[HSE06] monoclinic Ge2 Sn1 Te6 (C2/c): calculated smallest direct gap = 0.921 eV
[HSEsol] orthorhombic tin germanide SnGe₂(001) surface (Imma), slab thickness 6.0 Å, H-passivated: calculated smallest direct gap = 1.365 eV
[PBEsol] tetragonal hafnium gold nitride HfAuN(100) surface (I4/mmm), 3.9-Å-thick slab: calculated smallest direct gap = 0.771 eV
[HSEsol+SOC] rhombohedral As3 Ga3 In1 P1(11-20) surface (R3m), 4.0-Å-thick slab: calculated smallest direct gap = 2.429 eV
[r2SCAN+D3(BJ)] monoclinic Hf3 Se6 Te2 Zr1 (Cm), sheet, 1-layer: calculated smallest direct gap = 0.337 eV
[HSE06] orthorhombic barium magnesium sulfide BaMgS₂(001) surface (Pmmn), 9.4-Å-thick slab: calculated smallest direct gap = 3.229 eV
[HSE06] Li4CuNBr2 (Immm), (100) surface, 9.1 Å film: calculated smallest direct gap = 0.769 eV
[HSE06] orthorhombic Y-Sc-Ga compound YScGa(100) surface (Pnma), 7.6-Å-thick slab (remark: doubtful: the gap is so narrow that the bands may be crossed or inverted): calculated smallest direct gap = 0.093 eV
[HISS] BaAg2SiSe2Te2 (Fmm2): calculated smallest direct gap = 1.687 eV, hole mass (harmonic mean over directions) = 0.398 m_e
[HISS] yttrium orthoaluminate (YAlO₃), (010) film, film thickness ~11 Å, plane indexed on the ordered lattice, Se replacing the outermost O atoms: calculated smallest direct gap = 2.189 eV
[WC] tetragonal ordered HgSe₀.₅Te₀.₅(110) surface (I-42d), 4.5-Å-thick slab: calculated smallest direct gap = 1.543 eV
[HISS] Na3LaCl6 (R-3), (11-20) surface, 14.0 Å film: calculated smallest direct gap = 6.421 eV
[HSE06] hexagonal rubidium scandium telluride RbScTe₂(11-20) surface (P6₃/mmc), 10.6-Å-thick slab: calculated smallest direct gap = 1.827 eV
[r2SCAN] tetragonal ordered Cd₀.₅Hg₀.₅S(110) surface (I-42d), 6.2-Å-thick slab (remark: doubtful: this method may have relaxed the cell to another structure than the given one): calculated smallest direct gap = 1.777 eV
[r2SCAN-L] monoclinic Hf3 S3 Se2 Te1 (Cm), sheet, 2 monolayers: calculated smallest direct gap = 0.506 eV
[r2SCAN+D4] MgCdSSe (Pmc21), (010) surface, 7.2 Å film: calculated smallest direct gap = 2.467 eV
[HSEsol+SOC] tetragonal francium cadmium phosphide FrCdP(100) surface (P4/nmm), 15.7-Å-thick slab: calculated smallest direct gap = 0.668 eV
[HSE06+D3(BJ)] monoclinic S1 Se1 Te2 Zr2 (Pm), sheet, 1-layer: calculated smallest direct gap = 0.420 eV
[r2SCAN+D4] Ba4SSe3 (R-3m), (11-20) surface, 6.9 Å film: calculated smallest direct gap = 1.484 eV
[BLYP] zircon-type ScVO4 (I41/amd): calculated smallest direct gap = 2.705 eV [lab value: optical gap 3.49 eV (77 K, lowest band of the luminescence excitation spectrum)]
[HSE12s] rhombohedral Au1 La1 S1 Te1 (R-3m), sheet, 2 monolayers (remark: doubtful): calculated smallest direct gap = 0.385 eV
[HISS] monoclinic indium gallium phosphide In₅GaP₆ (C2): calculated smallest direct gap = 1.915 eV, hole mass (harmonic mean over directions) = 0.207 m_e
[HSEsol] orthorhombic La1 P1 Te1(010) surface (Pnma), 4.0-Å-thick slab: calculated smallest direct gap = 1.182 eV
[HSE06] orthorhombic beryllium cadmium oxide BeCd₂O₃(110) surface (Cmc2₁), 5.0-Å-thick slab: calculated smallest direct gap = 2.794 eV